Calculated properties

With r2SCAN, we obtain for Ta5Sn [Cmmm] a density of states N(E) averaged over approximately E$_F$ ± 0.2 eV of 0.626 states/eV per atom.
In the lab, InAs (P63mc) shows a highest zone-centre phonon of 217.2 cm⁻¹ (nanostructure, 78 K, Raman scattering). With PBEsol, we obtain for wurtzite InAs [P6$_3$mc] (+1% uniaxial deformation along [11$\bar{2}$0]) (remark: without LO-TO splitting) a maximum zone-center phonon frequency (no LO-TO splitting) of 212 1/cm.
With r2SCAN, we obtain for Mo$_2$TiZrSi$_2$ [P4mm] a volumetric mass density of 6.567 g cm⁻³, an avg. NN distance r$_{NN}$ of 2.650 Å, a lattice constant a of 3.705 Å, a lattice constant c of 7.130 Å and a mean distance d$_{avg}$ of the 8 nearest atoms from the Mo site of 2.635 Å.
Calculations on AlInTe$_3$ [P2$_1$/m] with SCAN (remark: doubtful: it includes the strain energy of another functional's geometry) yield an enthalpy of formation of -0.38 eV/atom.
Calculations on ScZrSi$_2$Bi$_2$ [P4mm] with LDA yield an atomic volume of 20.8 Å³/atom.
Calculations on CaF2-type NiSi$_2$ (-2.25% equibiaxial strain in (110), other strain components zero) with r2SCAN yield a theoretical VBM–CBM gap of 0.00 eV.
With r2SCAN+rVV10, we obtain for Sc$_3$As$_2$ [R$\bar{3}$m] a density of states N(E) averaged over approximately E$_F$ ± 0.2 eV of 0.793 states/eV per atom.
With SOGGA, we obtain for rutile SnO$_2$ [P4$_2$/mnm] (under +3% shear between [001] and [110]) an energy relative to the unstrained structure of 3.051 meV atom⁻¹ and a tangential stress of 2.680 GPa.
Calculations on PdCoGe$_4$ [R$\bar{3}$m] (biaxial ε$_∥$ = -1%, (0001) plane) with PBEsol yield a lowest optical-branch frequency at the BZ center (negative for an imaginary mode) of 60.77 1/cm.
With HISS, we obtain for ZrRb$_2$ClI$_3$Br$_2$ [Cm] (under uniaxial strain of +3% in the [001] direction, other dimensions fixed) a theoretical VBM–CBM gap of 3.39 eV.
With TM, we obtain for Cu$_2$ZrSiGe [Cmcm] an enthalpy of formation of -0.49 eV/atom.
In the lab, unstrained InSe (rhombohedral, R3m) shows a smallest direct gap of 1.35 eV. Calculations on gamma-InSe [R3m] (-2% uniaxial strain along [1-100]) with GW (G₀W₀@HSE06) yield a theoretical direct gap E$_g$,dir of 1.721 eV.
With r2SCAN, we obtain for SnSiO4 [Cmmm] (+1% biaxial strain in the (010) plane) an atomic volume of 10.1 Å³/atom.
Calculations on Cs2MgC2O6 [R-3m] with HSE06 yield a volumetric mass density of 3.670 g cm⁻³, an avg. NN distance r$_{NN}$ of 1.665 Å, a lattice constant a of 5.226 Å, a lattice constant c of 23.54 Å and a mean distance d$_{avg}$ of the 16 nearest atoms from the Cs site of 3.448 Å.
Calculations on SnSb2S2Te2 [R3m] with LDA (remark: doubtful: the gap is so narrow that the bands may be crossed or inverted) yield a theoretical direct gap E$_g$,dir of 0.060 eV.
Calculations on In$_3$PtLa [I4mm] with BEEF-vdW yield a C$_{33}$ of 76.93 GPa, a C$_{44}$ of 22.88 GPa, an isotropic Poisson ratio (VRH) of 0.361, a polycrystalline longitudinal elastic wave velocity v$_l$ of 3.182 km s⁻¹, a polycrystalline shear wave velocity of 1.484 km s⁻¹ and a θ$_D$ from the mean sound velocity of 168.0 K.